DFT results

Formula & Symmetry & expt. & Method & Volume [Å³/atom] \\
\hline
MnTiF6 & R-3 & - & r2SCAN+U & 14 \\
titanium disulfide (TiS$_{2}$) & #60 & TiS2 (C2/m): volume = 39.12 Å³/atom (diffraction) & PBE & 19 \\
Fe$_{2}$AcLaO$_{6}$ & #148 & - & r2SCAN+rVV10 & 12 \\
K2MnPdBr6 & P21/c & - & r2SCAN+U+rVV10 & 28 \\
Co$_{2}$TeO$_{6}$ & #136 & - & r2SCAN+rVV10 & 9 \\
RhSi$_3$U$_2$ & P6/mmm & - & r2SCAN & 19 \\
NiTbSi$_{2}$ & #63 & volume = 16.24 Å³/atom (diffraction) & PBE & 16 \\
ReTa$_{3}$S$_{6}$ & #182 & - & r2SCAN & 17 \\
ZrNi3 & R-3m & ZrNi3 (P63/mmc): volume = 13.27 Å³/atom (diffraction) & PBE & 13 \\
holmium chromate (HoCrO$_{4}$) & #141 & volume = 13.21 Å³/atom (diffraction) & PBE & 13 \\
Cu$_{2}$NiCo$_{7}$ & #166 & - & r2SCAN & 11 \\
ordered Ba$_{1.5}$Ca$_{0.5}$SiO$_{4}$ & #164 & - & r2SCAN & 15 \\
Sn$_{2}$Fe$_{3}$Sb & #191 & - & PBE & 18 \\
EuLiP & #194 & - & r2SCAN & 21 \\
AlNiO$_{2}$ & #166 & - & r2SCAN & 10 \\
europium oxybromide (EuOBr) & #129 & volume = 20.57 Å³/atom (diffraction) & PBE & 24 \\